Simulation summary

HSE06@PBE gives a (010)-oriented surface of monoclinic CdHg₂Zn₃Se₆ (Cm) (film thickness 19.0 Å) an ionization energy of 6.03 eV. r2SCAN+SOC predicts that a sheet of GaSe (-1% in-plane biaxial strain) has an electron affinity of 3.38 eV. PET-OMat-S (machine-learned potential) gives orthorhombic YSc₃In₂N₆ (Pmm2) a bulk modulus of 173 GPa. DFT-PBEsol gives In3AlGa2P3As3 (Cm) (remark: doubtful: the gap is so narrow that the bands may be inverted) a hole mass (harmonic mean over directions) of 0.076 m_e. DFT-HSE06 predicts that orthorhombic Ge₃Si₃N₈ (Imm2) has a calculated widest gap near the Fermi level of 3.338 eV and a calculated gap between filled and empty levels of 3.338 eV. MACE-MPA-0 (machine-learned potential) gives CuPt-ordered GaInAs2 (R3m) a volume of 26.8 Å³ per atom. PET-MAD-S 1.6 (machine-learned potential) predicts that the (11-20) surface of HfTaN2 (P-6m2) (7.5 Å film) has a surface energy of 2.78 J/m². DFT (LDA) predicts that a (101̄0)-oriented surface of trigonal Li₂ZrF₆ (film thickness 17.2 Å) has an electron affinity of 2.25 eV. DFT-PBEsol gives rhombohedral InGaZnO₄ (R3m) a volume of 11.6 Å³ per atom. HSEsol gives a sheet of rhombohedral Sb₂SeTe₂ (R3m) (N = 3 layers) a calculated smallest direct gap of 0.238 eV. In the lab, bulk Sb2SeTe2 (alloy, R-3m) shows a band gap of 0.42 eV (98 K, FTIR). DFT-PBEsol predicts that the neutral V_{Cu} defect (2-fold site) in paramelaconite (Cu₄O₃) (copper-rich, 28 atoms/cell) (remark: doubtful: it includes the strain energy of another functional's geometry) has a formation energy of 0.87 eV. PBE+D3(BJ) gives Td-TaIrTe₄ a calculated band gap of 0.00 eV.